First-principles data

In experiments on As1 Ba1 F1 Zn1 (P4/nmm), the Debye temperature is 292 K (polycrystal, calorimetric, T^3 term of the low-temperature specific heat). At the LDA level, As1 Ba1 F1 Zn1 (space group P4/nmm) shows an elastic constant C33 of 89.20 GPa, an elastic constant C44 of 40.48 GPa, a Poisson's ratio (Hill average) of 0.272, a longitudinal speed of sound in a polycrystal of 4.358 km/s, a transverse speed of sound in a polycrystal of 2.441 km/s and an elastic Debye temperature of 298.2 K.